Crystal  Symmetry  Case  experimental value  Functional  Remark  Result
rock-salt CrN  Fm-3m  -  ordered moment 2.4 μB (for Cr, in the orthorhombic phase below the Néel point, by neutron diffraction)  MS1  not the ground state  density of states within about 0.4 eV of the Fermi level 0.529 states/eV per atom; spin polarisation near the Fermi level 77.34 %; largest spin moment on one atom 2.700 μB
SrCl4 (strontium chloride)  P-1  (1 0 0)-oriented surface, slab thickness = 10.2 Å  -  r²SCAN  -  mean distance to the nearest neighbour 2.489 Å; distance between the film's outermost nuclei 9.055 Å; shortest distance between two atoms 2.073 Å
disodium cyanamide  C2/m  (0 1 0)-oriented surface, slab thickness = 4.9 Å  -  HISS  -  calculated smallest direct gap 4.296 eV
barium disilicide  C2/m  substitutional germanium on the silicon site (Ge_{Si}) (site 2 of 2), 1 of 16 replaced  -  PET-OMAD-S (machine-learned potential)  -  substitution energy -0.15 eV
RbCrF6 (rubidium chromium fluoride)  R-3  (11-20)-oriented surface, slab thickness = 11.3 Å  -  rMS-RPBEl  -  electron affinity 7.60 eV
Pt3Pd3Ge2Si  P-6  -  -  MVS  -  density of states within about 0.4 eV of the Fermi level 0.213 states/eV per atom
TaWMo2S8 (tantalum tungsten molybdenum sulfide)  Pm  neutral molybdenum vacancy (V_{Mo}) (site 1 of 2), vs. pure elements, 24 atoms/cell  -  SOGGA11  doubtful: it includes the strain energy of another functional's geometry  formation energy 6.76 eV
BiAsS3  Pnma  (0 0 1)-oriented surface, slab thickness = 19.5 Å  -  GGA-PBEsol  -  surface energy 0.17 J/m2
La-Ir-Ni-Sn compound La3IrNi2Sn3  P-62m  (10-10)-oriented surface, slab thickness = 19.2 Å  -  HSE06  doubtful: it includes the strain energy of another functional's geometry  surface energy 1.10 J/m2
Cd3Zn3S4Te2  Cm  -  -  r²SCAN  -  lattice constant a 15.35 Å; lattice constant b 4.142 Å; lattice constant c 9.924 Å
zinc-blende ZnS  F-43m  substitutional nickel on the zinc site (Ni_{Zn}), 1 of 16 replaced  -  LDA  -  net spin moment of the cell 2 μB; largest spin moment on one atom 1.205 μB
SnGe2SeTe2  Cm  -  -  GGA-PBEsol  -  shortest distance between two atoms 2.713 Å
Mg-La-Pt compound MgLaPt  P4/nmm  substitutional iridium on the platinum site (Ir_{Pt}), 1 of 8 replaced  -  r²SCAN  -  substitution energy 0.73 eV
Zr-Ta-Ru-Al compound Zr5TaRu8Al2  P2/m  -  -  HSE06  -  volume 16.0 Å³/atom
Sc5Sb4S  I4/mmm  (1 0 0)-oriented surface, slab thickness = 6.0 Å  -  r²SCAN  -  mean distance to the nearest neighbour 2.788 Å; distance between the film's outermost nuclei 4.531 Å; shortest distance between two atoms 2.619 Å
ordered LaSi0.875Ge0.125  Cm  -  -  vdW-DF-C09  doubtful: it includes the strain energy of another functional's geometry  energy of mixing from LaGe and LaSi in the Cmcm structure 2.677 meV/atom
In2Ga2P3As  P1  neutral Ga vacancy (site 4 of 4), 32-atom cell, from the pure elements  -  GGA-PBEsol  doubtful  formation energy 3.56 eV
CsTlTaCl6 (cesium thallium tantalum chloride)  P3m1  -  -  GGA-PBEsol  -  bulk modulus 11 GPa
Mg3TiRh4  P4/mmm  neutral Rh vacancy, 32-atom cell, from the pure elements  -  HSE06  doubtful: it includes the strain energy of another functional's geometry  formation energy 2.24 eV
Ba-Zn-Al compound BaZnAl3  -  (100)-oriented film, thickness t ≈ 13 Å  -  HISS  -  work function 3.60 eV
zirconium ditelluride  P6_3mc  substitutional yttrium on the zirconium site (Y_{Zr}), with 12.5% yttrium  -  HISS+SOC  -  density of states within about 0.4 eV of the Fermi level 0.136 states/eV per atom
ordered TiIn0.5Ga0.5  P4/mmm  substitutional hafnium on the titanium site (Hf_{Ti}), 1 of 16 replaced  -  v2-sregTM  -  density of states within about 0.4 eV of the Fermi level 0.728 states/eV per atom
Ga7P6As  R3m  substitutional zinc on the gallium site (Zn_{Ga}) (site 6 of 7), 1 of 21 replaced  -  PBEsol+D3(BJ)  doubtful: it includes the strain energy of another functional's geometry  substitution energy 0.84 eV
Ta-Cu-Zn compound TaCu3Zn2  P4/mmm  -  -  r2SCAN+SOC  -  density of states within about 0.4 eV of the Fermi level 0.394 states/eV per atom